DFT-LDA predicts that CoSO [P3m1] has a magnetic moment of 0.12 μB/atom.

r2SCAN meta-GGA predicts that Li6VBr8 [Fm-3m] has a magnetic moment of 0.20 μB/atom.

rSCAN gives the (001) surface of Co3Se4 [C2/m] (5.3 Å film) a magnetic moment of 0.36 μB/atom.

DFT (PBEsol) gives a (11-20) slab of Ce2NAs (about 8 Å thick (on the ordered crystal's own axes), with Y for the outermost Ce) a magnetic moment of 0.17 μB/atom.

rVV10 gives VGeSn [Fdd2, No. 43] a magnetic moment of 0.21 μB/atom.

rVV10 gives a two-dimensional (2D) nanosheet of CrVP2Se8 [C2, No. 5] (1 layer) a magnetic moment of 0.40 μB/atom.

DFT (PBE) gives NiCoFe [P2/m, No. 10] a magnetic moment of 1.64 μB/atom. In the lab, Fe0.3333Co0.3333Ni0.3333 (alloy, Fm-3m) shows a saturation moment per atom of 1.7 μB (5 K, SQUID magnetometry).

DFT (PBEsol) gives Ni2RhPt2Ru [C2, No. 5] a magnetic moment of 0.17 μB/atom.

DFT (PBEsol) gives CrTiN2(110) surface [P4/mmm, No. 123] (4.2 Å film) a magnetic moment of 0.51 μB/atom.

DFT (PBEsol) gives the (001) surface of Co [Fm-3m] (15.6 Å film) a magnetic moment of 1.70 μB/atom.

DFT (PBEsol) predicts that CrSb2(001) surface [Pnnm, No. 58] (6.3 Å film) has a magnetic moment of 1.07 μB/atom.

DFT (PBEsol) predicts that the (001) facet of ferrite (Fe) (17.0 Å film) has a magnetic moment of 2.27 μB/atom.

DFT-LDA predicts that GaNiFe2N [P4/mmm, No. 123] has a magnetic moment of 0.62 μB/atom.

r2SCAN meta-GGA predicts that the (110) surface of CoNiCu [I4mm] (8.7 Å film) has a magnetic moment of 0.86 μB/atom.

PBE+U predicts that VO2 [Pnma] has a magnetic moment of 0.33 μB/atom.

RPBE gives L12 MnPt3(111) surface [Pm-3m, No. 221] (4.5 Å film) a magnetic moment of 1.23 μB/atom.

RPBE gives rock-salt NiO(001) surface (8.4 Å film) (remark: not the ground state) a magnetic moment of 0.92 μB/atom.

revPBE gives Ti2HfWO8 [P2, No. 3] a magnetic moment of 0.12 μB/atom.

PW91 predicts that a (10-10) slab of NiFe2 (about 10 Å thick ({211} on the underlying cubic axes), with Mn for the outermost Fe) has a magnetic moment of 2.26 μB/atom.

DFT (PBE) gives the (010) surface of LiLa2RuO6 [P21/c] (11.6 Å film) (remark: not the ground state) a magnetic moment of 0.30 μB/atom.

r2SCAN meta-GGA predicts that hexagonal MnFeP [P-62m] has a magnetic moment of 1.51 μB/atom.

DFT (PBE) predicts that a (11-20) slab of NiAs (about 7 Å thick, with Mn for the outermost Ni) has a magnetic moment of 0.59 μB/atom.

DFT-LDA predicts that orthorhombic MnP(001) surface (11.7 Å film) has a magnetic moment of 0.89 μB/atom.

DFT (PBEsol) gives FeRhSi [P-62m] a magnetic moment of 0.89 μB/atom.